Computed values

With r²SCAN, we obtain for W2Si in I4/mcm, No. 140 a volume of 14.4 Å³/atom.
Calculations on Al4CO4 in Cmc2_1, No. 36 with r²SCAN+rVV10 yield a volume of 12.3 Å³/atom. When it is measured, the volume is 12.46 Å³/atom (diffraction).